Simulation summary

Ge3Si3C4 (space group C2) | LDA | near-Fermi-level density of states (DOS, window half-width ≈ 0.4 eV) 0.129 states/eV per atom
AlNi<sub>2</sub>Ti (space group P6<sub>3</sub>/mmc, no. 194) | HSE06 | near-Fermi-level density of states (DOS, window half-width ≈ 0.4 eV) 0.502 states/eV per atom
perovskite IrSrO<sub>3</sub> (001), 11.0 Å film | MS1 (remark: doubtful: the gap is so narrow that the bands may be crossed or inverted) | computed band gap 0.09 eV; vs observed: bulk IrSrO3 (Pnma): band gap 0 eV (a metal, no gap)
CuK<sub>2</sub>O<sub>2</sub> (110) (space group I4/mmm, no. 139), 10.9 Å film | LDA | computed band gap 0.00 eV
CmO<sub>2</sub> (111) (space group Fm-3m, no. 225), 9.3 Å film | PBEsol (remark: doubtful) | near-Fermi-level density of states (DOS, window half-width ≈ 0.2 eV) 0.642 states/eV per atom | spin polarisation near the Fermi level 100 %
GaInHf<sub>4</sub>N<sub>2</sub> (space group P-6m2, no. 187), C atom occupying a N lattice site (CN), 1 in 8 | r2SCAN | substitution energy 1.01 eV
Sn<sub>2</sub>Zr<sub>2</sub>S<sub>7</sub>Se (space group Pm, no. 6), atomically thin sheet, 1 layer | r2SCAN+D3(BJ) | harmonic average of the effective mass of holes over crystal directions 0.406 m₀
SnCu<sub>5</sub>As (space group P4/mmm, no. 123), Ge atom occupying an As lattice site (GeAs), 1 in 4 | PBEsol | near-Fermi-level density of states (DOS, window half-width ≈ 0.4 eV) 0.282 states/eV per atom
Co<sub>2</sub>Ir<sub>2</sub>Ru (0001) (space group R-3m, no. 166), 10.5 Å film | r2SCAN | vacuum work function 5.52 eV
U<sub>2</sub>N<sub>2</sub>Te (101) (space group I4/mmm, no. 139), 7.3 Å film | r2SCAN | near-Fermi-level density of states (DOS, window half-width ≈ 0.2 eV) 0.473 states/eV per atom | spin polarisation near the Fermi level 100 % | highest spin moment of any atom 2.051 Bohr magnetons
HfSSe, neutral Hf vacancy (next to 2 S and 4 Se) in a sheet, 36-atom cell | PBEsol | electron affinity (EA) 5.16 eV
RhMnTe (110) (space group F-43m, no. 216), 4.3 Å film | r2SCAN | near-Fermi-level density of states (DOS, window half-width ≈ 0.2 eV) 0.694 states/eV per atom | spin polarisation near the Fermi level 77.61 % | highest spin moment of any atom 4.090 Bohr magnetons
MoNa<sub>3</sub>Cl<sub>6</sub> (space group P-31c, no. 163), vanadium atom occupying a Mo lattice site, 1 in 4 | r2SCAN (remark: doubtful: the run may have ended in a false, metastable or unconverged electronic or spin state) | substitution energy -1.39 eV
Ti<sub>2</sub>Al<sub>2</sub>BaO<sub>8</sub> (10-11) (space group P-3, no. 147), 12.3 Å film | HSEsol+SOC | computed minimum direct band gap 5.790 eV
ZnCdMgO<sub>3</sub> (space group P6<sub>3</sub>mc, no. 186), neutral Zn-on-Mg antisite (ZnMg), 48-atom cell | r2SCAN+rVV10 | computed largest E<sub>g</sub> near the Fermi energy 0.940 eV | computed energy of the lowest unoccupied state relative to the highest occupied state 0.940 eV
In4AlGaP4Sb2 (space group Cm) | PET-OMAD-S (machine-learned potential) | G<sub>H</sub> 28.71 GPa | VRH Young's modulus 74.16 GPa | highest zone-center phonon frequency of the computed cell 415.6 cm^-1 | ΔH<sub>mix</sub> relative to In<sub>2</sub>AlP<sub>2</sub>Sb (Imm2) and In<sub>2</sub>GaP<sub>2</sub>Sb (Imm2) 0.223 meV per atom | ν (Hill average) 0.292 | calculated Vickers hardness (empirical relation) 4.335 GPa
monoclinic SSeTeZn3 (space group No. 9) | HSE06 | mass per unit volume 5.061 g/cm³ | average nearest-neighbor distance 2.425 Å | length of lattice vector a 7.045 Å | lattice parameter b 12.21 Å | unit cell dimension c 7.032 Å | cell angle beta (conventional cell) 109.4 degrees
TiHf<sub>5</sub>N<sub>5</sub> (100) (space group C2/m, no. 12), 14.1 Å film | HSEsol | vacuum work function 3.29 eV
VMnSb<sub>2</sub>O<sub>8</sub> (space group Cmmm, no. 65) | SevenNet-l3i5 (machine-learned potential) | K<sub>0</sub> 165 GPa
CuHf<sub>2</sub>Ge (010) (space group P2<sub>1</sub>/m, no. 11), 5.6 Å film | SCAN+rVV10 (remark: doubtful: it includes the strain energy of another functional's geometry) | surface energy per unit area 2.29 J/m²
MnFrSb (space group P4/nmm, no. 129), Ge atom occupying a Sb lattice site (GeSb), 1 in 8 | r2SCAN | substitution energy 1.54 eV
Lu<sub>2</sub>CaPo<sub>4</sub> (space group P2/m, no. 10), neutral Lu monovacancy (VLu) (site 2 of 2), 28-atom cell, from the pure elements | BEEF-vdW (remark: doubtful: it includes the strain energy of another functional's geometry) | energy of formation 3.74 eV
Y<sub>4</sub>GeSnSe<sub>2</sub> (space group I-4m2, no. 119), neutral Se-on-Ge antisite (SeGe), 32-atom cell | BLYP | near-Fermi-level density of states (DOS, window half-width ≈ 0.4 eV) 0.221 states/eV per atom
Ag<sub>3</sub>Pt (311) (space group Pm-3m, no. 221), 4.8 Å film | r2SCAN | surface energy per unit area 1.26 J/m²
PbCuF4 (space group C2/m), (010) surface, 11.5 Å film | PBEsol | total magnetic moment per atom 0.17 μB/atom
GeHfO<sub>3</sub> (space group R3m, no. 160), Ta atom occupying a Hf lattice site (TaHf), 1 in 9 | rev-vdW-DF2 (remark: doubtful: it includes the strain energy of another functional's geometry) | substitution energy 3.62 eV
tetragonal AgCoZr4 (space group No. 123) | PBEsol+DMFT | largest local d moment surviving at long times in the paramagnet 0.499 Bohr magnetons | largest instantaneous d-shell magnetic moment 1.493 Bohr magnetons | mass enhancement m*/m 1.383
HgNa<sub>2</sub>Se<sub>2</sub> (space group I4/mmm, no. 139), neutral Hg-on-Se antisite (HgSe), 25-atom cell | PBEsol | largest displacement magnitude among host-lattice atoms 0.385 Å
Zn<sub>2</sub>SiO<sub>4</sub> (101) (space group I-42m, no. 121), 4.0 Å film | PBEsol | electron affinity (EA) 4.17 eV
Nb<sub>2</sub>C (space group Pbcn, no. 60), Ta atom occupying a Nb lattice site (TaNb), 1 in 16 | HSE06 | near-Fermi-level density of states (DOS, window half-width ≈ 0.4 eV) 0.334 states/eV per atom
Sn<sub>3</sub>Ge<sub>7</sub>Si<sub>6</sub> (space group R3m, no. 160), neutral Si monovacancy (VSi) (site 1 of 6), 48-atom cell, from the pure elements | PBEsol (remark: doubtful: it relaxed to a cell whose proportions differ from the given one's by over 8%) | energy of formation 2.45 eV
HfBaAs<sub>2</sub> (space group R-3m, no. 166) | HSE06 | computed band gap 0.00 eV